Sn2Si3 (Cm), +2% biaxial strain in the (001) plane by GFN1-xTB (tight binding) -> total energy per atom referenced to zero strain 6.009 meV per atom, direction-averaged in-plane stress σip (positive for tension) 1.851 GPa
trigonal zirconium ditelluride (P3̄m1), +1.5% (0001) biaxial strain by PBE+D3(BJ) -> unit cell dimension a 3.934 Å, c 6.495 Å, ρ 6.609 g/cm^3, mean nearest-neighbour distance 2.897 Å, shortest Zr nearest-neighbour distance 2.897 Å, longest center-to-vertex distance in the Zr coordination polyhedron 2.897 Å; vs experimental value: unstrained ZrTe2 (P-3m1): density 6.38 g/cm³; unstrained ZrTe2 (hexagonal, P-3m1): a = 3.952, c = 6.66 Å
trigonal CaNb₂O₉Sr₃ (P3̄m1) by DFT-PBE -> wavenumber of the lowest-lying optical phonon at the Brillouin zone centre (negative if imaginary) -157.5 cm⁻¹
zinc-blende GaSb (F-43m) by PET-OMat-S (machine-learned potential) -> bulk modulus B 46 GPa; vs experimental value: bulk modulus 55 GPa (cubic)
trigonal AlIn₃N₄ (P3m1) by PBEsol0 -> calculated Eg 1.9 eV
tetragonal CaO₂Sr (P4/mmm) by LDA (VWN) -> calculated Eg (direct) 3.172 eV
tetragonal FeNi₉Pt₂ (P4/mmm), -1% [001] uniaxial strain by DFT (LDA) -> electronic DOS in a window of about ±0.4 eV centered on the Fermi energy 1.401 states/eV per atom, spin polarization near the Fermi level -44.86 %, max. atomic spin moment ms 2.790 μ_B
orthorhombic HfNbO₈Zr₂ (Pmm2), +1.2% (001) biaxial strain by DFT-PBE -> volume 11 Å3/atom
Bi₃Se₄, sheet by DFT (LDA) -> work function φ 4.8 eV
pyrite-type magnesium ditelluride, -1.5% (111) biaxial strain by DFT-PBEsol -> volume 28 Å3/atom; vs experimental value: unstrained MgTe2 (Pa-3): volume 28.89 Å³/atom (diffraction)
orthorhombic Ge₃O₈Si (Cmmm), +0.5% (001) biaxial strain by rigid-ion Morse (force field) -> volume 9 Å3/atom
monoclinic Cu₂InO₄Sc (P2/m), at the lattice parameters of Cu₂InAlO₄ by DFT-PBEsol -> mean nearest-neighbour distance 1.849 Å, mean Sc-site bond distance (CN = 6) 2.050 Å
trigonal yttrium scandate (P3m1) by PBE+D3(BJ) -> static dielectric constant κ 22; vs experimental value: YScO3 (amorphous): static permittivity 17 (film)
monoclinic GeSi₄Sn (Cm) by DFT-PBE -> calculated Eg 0.0 eV
orthorhombic S₈VW₃ (Imm2), -0.5% [100] uniaxial strain by DFT (LDA) -> electronic DOS in a window of about ±0.4 eV centered on the Fermi energy 0.232 states/eV per atom, total energy per atom referenced to zero strain 0.324 meV per atom, uniaxial tensile stress (negative in compression) -1.255 GPa
monoclinic IrPtSi₂ (P2₁/m), +1% (010) biaxial strain by DFT-PBE -> longest center-to-vertex distance in the Ir coordination polyhedron 3.048 Å, εzz (z normal to the (010) plane) -0.917 %
Ba2SbI (P4/mmm) by DFT-PBE -> wavenumber of the lowest-lying optical phonon at the Brillouin zone centre (negative if imaginary) 36.33 cm⁻¹
rhombohedral scandium aluminate (R3c), -0.8% (0001) biaxial strain by DFT-PBEsol -> volume 10 Å3/atom; vs experimental value: unstrained ScAlO3 (Pnma): volume 9.30 Å³/atom (diffraction)
tetragonal AgHgNaO₂ (I4mm) by MACE-MPA-0 (machine-learned potential) -> C44 13.99 GPa
trigonal Ga₄SSeTe₂ (P3m1), (0001)-plane biaxial strain: +2.4%, cell clamped out of plane by PET-MAD-S 1.6+D3(BJ) (machine-learned potential) -> total energy per atom referenced to zero strain 9.649 meV per atom, direction-averaged in-plane stress σip (positive for tension) 2.350 GPa
orthorhombic Ga₂PSb (Pmm2) by HSE06@PBE -> calculated Eg 0.8 eV
trigonal GaIn₂P₃ (P3m1) by DFT-PBEsol -> calculated Eg 0.5 eV
tetragonal AlGaN₂ (P4/mmm), uniaxially strained by +1% along [110], zero transverse strain by DFT-PBEsol -> mean nearest-neighbour distance 2.070 Å, shortest Al nearest-neighbour distance 2.070 Å, longest center-to-vertex distance in the Al coordination polyhedron 2.091 Å
tetragonal Sc₄Te (P4̄2₁c) by DFT-PBE -> electronic DOS in a window of about ±0.2 eV centered on the Fermi energy 0.988 states/eV per atom